ZrSSe, 2D form by r²SCAN => lattice constant a 3.751 Å, lattice constant b 6.491 Å, mean distance to the nearest neighbour 2.603 Å, height between the outermost atoms 3.181 Å
triclinic AgBiV4O12 [P-1] by PBE => lattice constant a 5.671 Å, lattice constant b 7.287 Å, lattice constant c 7.311 Å, density 4.196 g/cm³, mean distance to the nearest neighbour 1.792 Å
Cu6TaNbTe8 [P-42m] by PBEsol => lattice constant a 5.859 Å, lattice constant c 11.72 Å, density 6.920 g/cm³, mean distance to the nearest neighbour 2.584 Å
monoclinic Hf3ZrO8 [C2/m], -3% isotropic strain within the (001) plane by LDA => lattice constant a 9.290 Å, lattice constant b 6.191 Å, lattice constant c 4.972 Å, density 8.765 g/cm³, mean distance to the nearest neighbour 2.047 Å, shortest distance from O to its first shell of neighbours 2.045 Å
rhombohedral Ta4NbC5 [R-3m], -0.5% isotropic strain within the (0001) plane by PBE => lattice constant a 3.152 Å, lattice constant c 38.94 Å, density 13.04 g/cm³, mean distance to the nearest neighbour 2.231 Å, shortest distance from C to its first shell of neighbours 2.224 Å, longest distance from C to its first shell of neighbours 2.244 Å
rhombohedral ScInN2 [R-3m], +1% isotropic strain within the (11-20) plane by PBEsol => lattice constant a 3.269 Å, lattice constant c 15.71 Å, density 6.488 g/cm³, mean distance to the nearest neighbour 2.266 Å, shortest distance from Sc to its first shell of neighbours 2.246 Å, longest distance from Sc to its first shell of neighbours 2.263 Å
rhombohedral MgZnO2 [R-3m], -1.5% isotropic strain within the (0001) plane by LDA => lattice constant a 2.929 Å, lattice constant c 14.59 Å, density 5.593 g/cm³, mean distance to the nearest neighbour 2.072 Å, shortest distance from Zn to its first shell of neighbours 2.104 Å, longest distance from Zn to its first shell of neighbours 2.104 Å
trigonal YGdO3 [P3m1] by PBEsol => lattice constant a 3.672 Å, lattice constant c 5.809 Å, density 7.203 g/cm³, mean distance to the nearest neighbour 2.278 Å, shortest distance from Gd to its first shell of neighbours 2.218 Å, longest distance from Gd to its first shell of neighbours 2.560 Å
Gd4Co3Ga16 [P4/mmm] by PBE+U => lattice constant a 6.067 Å, lattice constant c 11.20 Å
orthorhombic ZrFe6Si6 [Cmmm], uniaxial [1-100] strain of +2.25% by PBE (remark: doubtful) => lattice constant a 4.866 Å, lattice constant b 8.676 Å, lattice constant c 7.766 Å, density 6.024 g/cm³, mean distance to the nearest neighbour 2.422 Å, shortest distance from Fe to its first shell of neighbours 2.398 Å
trigonal Cs2TiWI6 [P-3m1] by PBE => lattice constant a 8.858 Å, lattice constant c 5.794 Å, density 5.311 g/cm³, mean distance to the nearest neighbour 3.062 Å
cubic YMn4As12 [Im-3] by PBE => lattice constant a 8.471 Å
SC16 GaAs [Pa-3], 4 GPa by PBEsol => lattice constant a 6.810 Å, density 6.085 g/cm³, mean distance to the nearest neighbour 2.409 Å, shortest distance from As to its first shell of neighbours 2.409 Å, longest distance from As to its first shell of neighbours 2.450 Å, change in volume -5.086 % [experimental value: GaAs (F-43m) at ambient pressure: density = 5.32 g/cm³ (semi-insulating)]
WC-type HfS by PBE => lattice constant a 3.392 Å, lattice constant c 3.446 Å, density 10.18 g/cm³, mean distance to the nearest neighbour 2.609 Å, shortest distance from Hf to another atom 2.609 Å [experimental value: a = 3.375, c = 3.435 Å (hexagonal)]
monoclinic Hf2CN [C2/m], uniaxial [100] strain of -2% by PBEsol => lattice constant a 10.46 Å, lattice constant b 3.239 Å, lattice constant c 9.128 Å, density 13.58 g/cm³, mean distance to the nearest neighbour 2.241 Å, shortest distance from C to its first shell of neighbours 2.217 Å
tetragonal PbLaScO4 [I4mm], uniaxial [001] strain of -1.5% by PBEsol => lattice constant a 3.940 Å, lattice constant c 13.09 Å, density 7.435 g/cm³, mean distance to the nearest neighbour 2.135 Å, shortest distance from Pb to its first shell of neighbours 2.155 Å, longest distance from Pb to its first shell of neighbours 2.155 Å
tetragonal Ti3Ta2Ru4Cu [P4mm], -0.8% isotropic strain within the (001) plane by PBEsol => lattice constant a 3.031 Å, lattice constant c 15.73 Å, density 11.18 g/cm³, mean distance to the nearest neighbour 2.636 Å, shortest distance from Ru to its first shell of neighbours 2.610 Å, longest distance from Ru to its first shell of neighbours 3.469 Å
tetragonal Ta3Ga2 [P4/mbm], -2% isotropic strain within the (110) plane by PBE => lattice constant a 6.891 Å, lattice constant c 3.445 Å, density 13.86 g/cm³, mean distance to the nearest neighbour 2.557 Å, shortest distance from Ta to its first shell of neighbours 2.576 Å, longest distance from Ta to its first shell of neighbours 2.749 Å
orthorhombic Si3GeSn2 [Imm2], uniaxial [010] strain of -1.5% by PBEsol => lattice constant a 4.087 Å, lattice constant b 4.077 Å, lattice constant c 17.72 Å, density 4.435 g/cm³, mean distance to the nearest neighbour 2.467 Å, shortest distance from Si to its first shell of neighbours 2.403 Å
monoclinic Sn3GeSi8 [Cm] by PBEsol => lattice constant a 15.00 Å, lattice constant b 4.028 Å, lattice constant c 9.678 Å, density 3.859 g/cm³, mean distance to the nearest neighbour 2.420 Å, β of the conventional cell 106.0 °
trigonal Hf2CrN3 [P-3m1] by PBE => lattice constant a 3.164 Å, density 11.61 g/cm³, mean distance to the nearest neighbour 2.187 Å, longest distance from Hf to its first shell of neighbours 2.264 Å
W2MoVS8 [Pmm2] by PBE+D3(BJ) => lattice constant a 3.150 Å, lattice constant b 11.91 Å, lattice constant c 5.461 Å, density 6.248 g/cm³, mean distance to the nearest neighbour 2.378 Å, shortest distance from W to its first shell of neighbours 2.382 Å
orthorhombic PbCdSSe [Pmm2] by PBEsol => lattice constant a 4.205 Å, lattice constant b 5.658 Å, lattice constant c 4.249 Å, density 7.074 g/cm³, mean distance to the nearest neighbour 2.720 Å
1T-PdSe2 [P-3m1], at 3 GPa by PBEsol => lattice constant a 3.725 Å, lattice constant c 4.632 Å, density 7.887 g/cm³, mean distance to the nearest neighbour 2.503 Å, mean distance from the Se site to its 3 nearest neighbours 2.503 Å [experimental value: PdSe2 (distorted pyrite-type orthorhombic, Pbca) at ambient pressure: density = 6.77 g/cm³]
rhombohedral KLiBi2O6 [R32], uniaxial [1-100] strain of -1% by PBEsol => lattice constant a 5.705 Å, lattice constant c 14.31 Å, density 6.874 g/cm³, mean distance to the nearest neighbour 2.147 Å, shortest distance from Bi to its first shell of neighbours 2.085 Å, longest distance from Bi to its first shell of neighbours 2.150 Å
rocksalt HfN [Fm-3m], 4.5 GPa by PBE => lattice constant a 4.519 Å, density 13.86 g/cm³, mean distance to the nearest neighbour 2.259 Å, shortest distance from N to its first shell of neighbours 2.259 Å, longest distance from N to its first shell of neighbours 2.259 Å, change in volume -1.617 % [experimental value: HfN (Fm-3m) at ambient pressure: a = 4.527 Å (powder X-ray diffraction); HfN (cubic, Fm-3m) at ambient pressure: density = 13.9 g/cm³]
trigonal In3GaTeSe3 [P3m1], uniaxial [0001] strain of -2% by PBE+D3(BJ) => lattice constant a 4.058 Å, lattice constant c 16.40 Å, density 5.528 g/cm³, mean distance to the nearest neighbour 2.651 Å, shortest distance from Ga to its first shell of neighbours 2.610 Å, longest distance from Ga to its first shell of neighbours 2.672 Å
pyrophanite (MnTiO3) by PBE => lattice constant a 5.142 Å, lattice constant c 14.33 Å, density 4.579 g/cm³, mean distance to the nearest neighbour 1.934 Å [experimental value: a = 5.14, c = 14.36 Å (E2_2 (ilmenite type)), density = 4.54 g/cm³ (pyrophanite, specific gravity of mineral)]
monoclinic HfTiO4 [Pc], uniaxial [001] strain of +0.75% by r²SCAN => lattice constant a 4.824 Å, lattice constant b 5.316 Å, lattice constant c 5.033 Å, density 7.498 g/cm³, mean distance to the nearest neighbour 1.924 Å, shortest distance from Hf to its first shell of neighbours 2.045 Å [experimental value: unstrained HfTiO4 (Pbcn): density = 7.21 g/cm³]
trigonal GeSi4C4Sn [P3m1] by PBE => lattice constant a 3.305 Å, lattice constant c 14.20 Å, density 4.348 g/cm³, mean distance to the nearest neighbour 1.965 Å, shortest distance from Ge to its first shell of neighbours 2.310 Å, longest distance from Ge to its first shell of neighbours 2.420 Å
tetragonal TaZr2NbO8 [P-4m2] by PBEsol => lattice constant a 3.561 Å, lattice constant c 10.10 Å, density 7.572 g/cm³, mean distance to the nearest neighbour 2.061 Å, shortest distance from Zr to its first shell of neighbours 2.064 Å, longest distance from Zr to its first shell of neighbours 2.367 Å
monoclinic In8P3As5 [Pm] by r²SCAN => lattice constant a 7.384 Å, lattice constant b 4.266 Å, lattice constant c 14.15 Å, density 5.245 g/cm³, mean distance to the nearest neighbour 2.590 Å, β of the conventional cell 100.1 °